With HSE06@PBE, we obtain for monoclinic HfSiN2O (Cc, No. 9) a theoretical band-gap energy of 5.00 eV. Calculations on orthorhombic Ta2Mo2Co11Ni (Amm2, No. 38) ((001) plane strained biaxially by -1.5%) with PBEsol yield a lattice parameter a of 8.016 angstrom, a cell parameter along the b axis of 5.003 angstrom, a c-axis lattice parameter of 8.867 angstrom, a density of 11.77 g/cc, an average nearest-neighbor distance of 2.432 angstrom and a minimum first-shell distance around Ta of 2.502 angstrom. With MEAM (force field), we obtain for orthorhombic Fe4Co (Fmmm, No. 69) (ε_[010] = +2%, uniaxial) a volume per atom of 11.7 A^3/atom. With PBE+U, we obtain for cubic NdMn7O12 (Im-3, No. 204) a volume per atom of 10.8 A^3/atom. With PW91, we obtain for antifluorite Na2Se (Fm-3m) a polycrystalline shear modulus in the Voigt-Reuss-Hill approximation of 15.32 GPa, a Young's modulus E in the Hill approximation of 37.88 GPa, a C11 of 44.64 GPa, a C12 of 13.54 GPa and a C44 of 15.17 GPa. Calculations on a sheet of SnO (+4% uniaxial strain along a shortest lattice vector, other dimensions held) with PBE+D3(BJ) yield a theoretical band-gap energy of 2.86 eV. With PBE, we obtain for sphalerite zinc(II) selenide ((110) plane strained biaxially by -0.75%) a volume per atom of 23.3 A^3/atom. In experiments on unstrained ZnSe (F-43m), the volume is 22.55 Å³/atom (diffraction). Calculations on tetragonal zirconium titanate (ZrTiO4) (P-4m2, No. 115) (2 GPa) with PBE (remark: doubtful) yield an electron effective mass of 1.04 m₀. With r²SCAN, we obtain for tetragonal Ba3Sn2 (P43212, No. 96) (ε_[001] = -1%, uniaxial) an avg. transverse strain εT of 0.282 %. Calculations on a 2D sheet of cobalt dichloride (CoCl2) (uniaxial Δa/a0 = -0.75%, with a the shortest lattice vector) with PW91 yield a net spin moment of 1.00 μ_B/atom. With PBEsol, we obtain for trigonal HfMo2N3 (P-3m1, No. 164) (at the lattice parameters of HfRu2N3) a theoretical band-gap energy of 0.00 eV. Calculations on trigonal CdMgSSe (P3m1, No. 156) with PBEsol yield a formation energy per atom of -0.93 eV atom⁻¹. Calculations on HgMgS2 (P3m1) (+1% uniaxial strain along [0001]) with GW (G0W0@PBE) yield a theoretical lowest direct bandgap of 1.392 eV. With SevenNet-l3i5 (machine-learned potential), we obtain for matlockite-type CaFCl a polycrystalline shear modulus in the Voigt-Reuss-Hill approximation of 21.82 GPa, a Young's modulus E in the Hill approximation of 56.28 GPa, a C11 of 95.79 GPa, a C12 of 32.49 GPa, a C13 of 37.48 GPa and a C33 of 39.75 GPa. Calculations on FePt6C3 (Cm) with PBE yield a lattice parameter a of 13.33 angstrom, a cell parameter along the b axis of 7.747 angstrom, a c-axis lattice parameter of 5.151 angstrom and an interaxial angle β in the conventional cell of 90.20 degrees. With LAK, we obtain for trigonal InGaSb2 (P3m1, No. 156) a formation energy per atom of -0.28 eV atom⁻¹. Calculations on a 2D sheet of BiSbSTe2 (strained +3% along both in-plane axes) with PBE (remark: doubtful) yield an IP of 5.34 eV. With PBE, we obtain for cubic Bi2Pb2O7 (Fd-3m, No. 227) a formation energy per atom of -0.96 eV atom⁻¹. Calculations on orthorhombic silver(I) chromate (Ag2CrO4) (Cmcm, No. 63) with LDA+U yield a theoretical lowest direct bandgap of 1.129 eV. Calculations on In4GaAlP6 (Cm) with PBEsol yield a lattice parameter a of 17.70 angstrom, a cell parameter along the b axis of 4.052 angstrom, a c-axis lattice parameter of 8.103 angstrom, a density of 4.356 g/cc, an average nearest-neighbor distance of 2.459 angstrom and an interaxial angle β in the conventional cell of 103.2 degrees. Calculations on trigonal Pb7Si (P3m1, No. 156) with LDA yield a D(E) averaged from about 0.2 eV below to about 0.2 eV above EF of 0.370 states/eV per atom. Calculations on tetragonal Al4PAs2Sb (I-42m, No. 121) with PBEsol yield a hole effective mass (harmonic mean over directions) of 0.248 m₀, a polycrystalline shear modulus in the Voigt-Reuss-Hill approximation of 37.60 GPa, a Young's modulus E in the Hill approximation of 95.69 GPa, a C11 of 104.5 GPa and a C12 of 52.74 GPa. With PBE+D3(BJ), we obtain for MoReSe4 (P-6m2) a lattice parameter a of 3.266 angstrom, a c-axis lattice parameter of 12.63 angstrom, a density of 8.513 g/cc and an average nearest-neighbor distance of 2.527 angstrom. Calculations on Y3Ir2Ga2Sb2 (C2/m) (+1% uniaxial strain along [001]) with PBEsol yield a D(E) averaged from about 0.2 eV below to about 0.2 eV above EF of 0.460 states/eV per atom, a strain energy Es of 0.717 meV per atom and an axial stress under uniaxial loading (tensile positive) of 1.224 GPa.